Computed values

Within HSE06 hybrid DFT, Sn2SiC [P3m1] (-1% uniaxial strain along [0001]) is found to have a volume of 21.1 Å³ per atom.

Within GGA-PBEsol, LuZrSbO6 [P312] is found to have a shear modulus (Hill average) of 74.58 GPa, a Young's modulus (Hill average) of 192.9 GPa, an elastic constant C11 of 294.1 GPa, an elastic constant C12 of 139.5 GPa and an elastic constant C13 of 107.1 GPa.

Within r2SCAN+D3(BJ), TaV3S4Se4 [P3m1, No. 156] (remark: doubtful; without LO-TO splitting) is found to have a highest zone-center phonon of 412 cm⁻¹.

Within LDA+SOC, TiNiC [P-62m] is found to have a calculated band gap of 0.00 eV.

Within WC, RbVCl3 [P6_3/mmc, No. 194] (remark: not the ground state; doubtful: it includes the strain energy of another functional's geometry) is found to have a formation energy of -1.56 eV per atom.

YNbO4 [P2/c] (+2.4% uniaxial strain along [100]) was studied in SOGGA, where its volume equals 12.1 Å³ per atom. Measurements on unstrained YNbO4 (C2/c) find a volume of 12.22 Å³/atom (diffraction).

ordered YSc0.5In0.5N2 [Cmmm, No. 65] (-3% uniaxial strain along [010], other dimensions held) was studied in RS-DDH, where its calculated band gap equals 1.51 eV.

ordered LaPtI0.5Br0.5 [C2/m, No. 12] was studied in r2SCAN+D3(BJ), where its volume equals 31.1 Å³ per atom.

Ag3TeF [R3, No. 146] was studied in SevenNet-0 (machine-learned potential), where its formation energy equals -0.43 eV per atom.

Within r2SCAN+SOC, Ir3Sn2Pb [R32, No. 155] is found to have a formation energy of -0.07 eV per atom.

Within r2SCAN meta-GGA, SrCaAgAs [F-43m] (remark: without LO-TO splitting) is found to have a highest zone-center phonon of 157 cm⁻¹.

Ag5Co [P4/mmm, No. 123] was studied in PET-OMat-S (machine-learned potential), where its elastic constant C44 equals 40.86 GPa, its highest zone-centre vibration of the computed cell equals 195.2 cm⁻¹, its Poisson's ratio (Hill average) equals 0.363, its longitudinal speed of sound in a polycrystal equals 3.681 km/s, its transverse speed of sound in a polycrystal equals 1.705 km/s and its elastic Debye temperature equals 223.7 K.

Within GGA-PBEsol, Ba2As [I4/mmm, No. 139] (-1.5% biaxial strain in the (100) plane) is found to have a lowest optical phonon at the zone centre (negative if imaginary) of 20.93 cm⁻¹.

Within DFT-LDA, Li2CdF6 [Fm-3m, No. 225] is found to have a formation energy of -1.89 eV per atom.

Ga2TeS [R3m] (at 2 GPa) was studied in MN12-SX, where its calculated smallest direct gap equals 1.312 eV.

Sr2ThCu2S5 [C2/m, No. 12] was studied in r2SCAN meta-GGA, where its formation energy equals -1.79 eV per atom.

ordered Sn0.5Ge0.5S0.5Se0.5 [R3m, No. 160] (+3% biaxial strain in the (0001) plane) was studied in MS0, where its volume equals 24.3 Å³ per atom.

WV2TaC4 [R3m, No. 160] was studied in BLYP, where its calculated band gap equals 0.00 eV.

Within rVV10, AlGeTe3 [P-31m] (on the lattice of AlSiTe3) is found to have a lowest optical phonon at the zone centre (negative if imaginary) of 51.13 cm⁻¹.

Within SevenNet-l3i5 (machine-learned potential), Pt2Cd2SSe3 [R3m] is found to have a volume of 20.5 Å³ per atom.

MgYNiCu [F-43m, No. 216] was studied in HSE06 hybrid DFT, where its density of states within about 0.2 eV of the Fermi level equals 0.605 states/eV per atom and its mean Fermi velocity equals 6.207 10⁵ m/s.

manganese monotelluride [F-43m, No. 216] was studied in TM (remark: not the ground state), where its magnetic moment equals 2.48 μB per atom.

ordered Si0.5Ge0.25Sn0.25 [R3m, No. 160] (+2.4% biaxial strain in the (0001) plane, other dimensions held) was studied in PET-MAD-S 1.6 (machine-learned potential), where its energy relative to the unstrained cell equals 13.35 meV/atom and its mean in-plane stress, positive in tension equals 3.493 GPa.

Within PET-MAD-S 1.6 (machine-learned potential), Pb7S2SeTe4 [R3m] is found to have a formation energy of -0.58 eV per atom.